Calculations on monoclinic Zr-V-Mn compound ZrV6Mn2 [C2/m, #12] with MS-B86bl yield a D(E) averaged from about 0.4 eV below to about 0.4 eV above EF of 1.040 states/eV per atom.
Calculations on the point defect Ni_Sb (5-fold site) in stibnite diantimony trisulfide (1 in every 16 substituted) with rVV10 yield a calculated maximum bandgap in the neighbourhood of the Fermi energy of 0.403 eV and a calculated E_LUMO − E_HOMO of 0.403 eV. Experiment gives undoped Sb2S3 (orthorhombic, Pnma) a band gap of 1.7 eV (300 K).
With r2SCAN, we obtain for a film with its surfaces parallel to the (100) planes of calcium cobalt silicide (CaCo2Si2) (thickness ~10 Å, Pd replacing the outermost Co atoms) a D(E) averaged from about 0.2 eV below to about 0.2 eV above EF of 0.567 states/eV per atom.
With HSE06, we obtain for the point defect Zn_In (site 2 of 3) in orthorhombic Pt-In compound PtIn5 [Fmmm, #69] (1 in every 20 substituted) a ΔE_sub of 0.18 eV.
With PET-OMat-S (machine-learned potential), we obtain for the point defect Os_Fe in orthorhombic scandium iron carbide (Sc3FeC3) [Cmcm, #63] (1 in every 4 substituted) a ΔE_sub of -0.28 eV.
Calculations on orthorhombic Mo-Rh-Co compound MoRh2Co [Pmm2, #25] with PBEsol yield a D(E) averaged from about 0.4 eV below to about 0.4 eV above EF of 1.008 states/eV per atom, a DOS spin polarization near EF of 0.07 % and a maximum local spin moment of 0.585 μ_B.
With r2SCAN, we obtain for cubic indium copper bismuth antimonide (In4Cu4BiSb3) [P-43m, #215] (remark: doubtful) a D(E) averaged from about 0.4 eV below to about 0.4 eV above EF of 0.460 states/eV per atom.
Calculations on the (010) monoclinic As1 Mg1 P1 Si1 surface [Cc, #9] (8.3-Å-thick slab) with HSE06 yield a CBM depth below vacuum of 4.10 eV.
Calculations on In2GaTe3 [C2/m] with r2SCAN yield a lattice parameter a of 14.33 Å, a unit-cell edge length b of 4.358 Å, a unit-cell edge length c of 12.23 Å, a density ρ of 6.569 g/cm^3, a mean nearest-neighbour distance of 3.030 Å and a ∠(a, c) of the conventional cell of 115.5 °.
With PET-OMat-S (machine-learned potential), we obtain for hexagonal ordered LaNiAs0.5P0.5 [P-6m2, #187] a B0 of 101 GPa.
With r2SCAN, we obtain for the point defect Hf_Al in chalcopyrite silver aluminum ditelluride (1 in every 10 substituted) a calculated maximum bandgap in the neighbourhood of the Fermi energy of 1.174 eV and a calculated E_LUMO − E_HOMO of 0.463 eV. Experiment gives undoped AgAlTe2 (I-42d) a band gap of 2.3 eV.
With r2SCAN, we obtain for the (100) facet of tetragonal calcium beryllium nitride (Ca2BeN2) [I4/mmm, #139] (3.5-Å-thick slab) a CBM depth below vacuum of 1.28 eV.
With HSE06, we obtain for La2Au3GaAl4 [P-4m2] a D(E) averaged from about 0.4 eV below to about 0.4 eV above EF of 0.345 states/eV per atom.
With MACE-MPA-0 (machine-learned potential), we obtain for the neutral point defect V_Ag in tetragonal Ti-Ag-Al compound TiAgAl2 [I-4m2, #119] (relative to the pure elements, supercell of 36 atoms) a formation energy E_f of 1.30 eV.
Calculations on trigonal molybdenum cobalt nickel silicide (Mo3Co2NiSi3) [P3m1, #156] with PET-OMat-S (machine-learned potential) (remark: without LO-TO splitting) yield a highest-frequency Γ mode without LO–TO splitting of 354 cm⁻¹.
With r2SCAN, we obtain for the neutral point defect V_Se (3-fold site) in Chevrel-phase Mo6SnSe8 (30 atoms per supercell) a D(E) averaged from about 0.4 eV below to about 0.4 eV above EF of 0.446 states/eV per atom.
With PBEsol, we obtain for the (110) orthorhombic Mo1 Re1 S2 Te2 surface [Imm2, #44] (5.0-Å-thick slab) a work function φ of 4.77 eV.
Calculations on monoclinic Ru-Co-Ir compound Ru4Co3Ir5 [C2, #5] with r2SCAN+rVV10 (remark: doubtful: it includes the strain energy of another functional's geometry) yield a RuCo2–RuIr2 mixing energy (Immm endmembers as reference) of -38.65 meV per atom.
With HSE06, we obtain for Zr4Pd2Bi3Sb3 [Fmm2] a D(E) averaged from about 0.4 eV below to about 0.4 eV above EF of 0.436 states/eV per atom.
Calculations on the (110) tetragonal V-Pt compound VPt4 surface [I4/m, #87] (8.7-Å-thick slab) with rMS-RPBEl yield a D(E) averaged from about 0.2 eV below to about 0.2 eV above EF of 1.132 states/eV per atom.
Calculations on the (110) tetragonal V-Fe-Ga compound VFeGa surface [I4mm, #107] (18.1-Å-thick slab) with MACE-MPA-0 (machine-learned potential) yield a surface energy per unit area of 1.82 J m-2.
Calculations on the (110) tetragonal V-Mn-Al compound V4MnAl surface [P4/mmm, #123] (8.4-Å-thick slab) with HSEsol yield a D(E) averaged from about 0.2 eV below to about 0.2 eV above EF of 0.712 states/eV per atom.
With PBEsol, we obtain for the (001) surface of MnSi2 [I4/mmm] (3.7 Å film) a surface energy per unit area of 2.32 J m-2.
Calculations on the (11-20) facet of trigonal uranium bismuth oxide (UBi2O6) [P-3m1, #164] (5.8-Å-thick slab) with PBEsol+U yield a calculated Eg^dir of 2.456 eV.
Calculations on tetragonal Mo-Ni-Cu compound MoNiCu2 [P4mm, #99] with MS-PBEl (remark: doubtful: it includes the strain energy of another functional's geometry) yield a formation energy from the elements of 0.07 eV/atom.
Calculations on the point defect Pd_Au in tetragonal Ba-Au-Sn compound BaAuSn3 [I4mm, #107] (1 in every 5 substituted) with PBEsol yield a D(E) averaged from about 0.4 eV below to about 0.4 eV above EF of 0.307 states/eV per atom.
Calculations on tetragonal calcium magnesium germanide (CaMgGe) [P4/nmm, #129] with HSE06 yield a calculated band gap of 0.49 eV.
Calculations on the point defect Bi_Sn in orthorhombic Se1 Sn1 Te1 [Pnma, #62] (1 in every 8 substituted) with r2SCAN yield a D(E) averaged from about 0.4 eV below to about 0.4 eV above EF of 0.246 states/eV per atom.
Calculations on the (111) facet of cubic yttrium aluminum nitride (Y6Al2N) [Fm-3m, #225] (11.0-Å-thick slab) with PBEsol yield a surface energy per unit area of 1.17 J m-2.
Calculations on the neutral point defect V_Fe (site 1 of 5) in tetragonal iron aluminum silicide (Fe14AlSi) [P4/mmm, #123] (relative to the pure elements, supercell of 32 atoms) with MACE-MPA-0 (machine-learned potential) yield a formation energy E_f of 2.26 eV.
With r2SCAN-L, we obtain for the neutral point defect V_Se (site 2 of 2) in monoclinic cesium silver selenide (CsAg3Se2) [C2/m, #12] (relative to the pure elements, supercell of 36 atoms) (remark: doubtful: it includes the strain energy of another functional's geometry) a formation energy E_f of 1.63 eV.
With r2SCAN+rVV10, we obtain for AlB2-type ScZn2 a formation energy from the elements of -0.42 eV/atom.